Simulation summary

## trigonal TlNO2 in P3121, #152
HSE06 results
mean atomic volume: 17.6 A^3/atom

## hexagonal SrPdPb in P-62m, #189
r2SCAN results
mean atomic volume: 25.8 A^3/atom

## monoclinic PdSnS2 in C2/c, #15
r²SCAN+rVV10 results
mean atomic volume: 23.2 A^3/atom

## orthorhombic CeMn2SiN in Cmcm, #63
r2SCAN results
mean atomic volume: 15.1 A^3/atom

## double perovskite Ba2YBiO6
r²SCANh results
mean atomic volume: 15.8 A^3/atom
experimental value: volume 15.73 Å³/atom (diffraction)

## monoclinic Ba2Fe2O5 in C2, #5
r²SCAN+rVV10 results
mean atomic volume: 15.8 A^3/atom

## cubic K2CuCrF6 in Fm-3m, #225
r²SCAN+U results
mean atomic volume: 13.6 A^3/atom

## monoclinic BaMn3O4 in P21, #4
r²SCAN+U results
mean atomic volume: 15.8 A^3/atom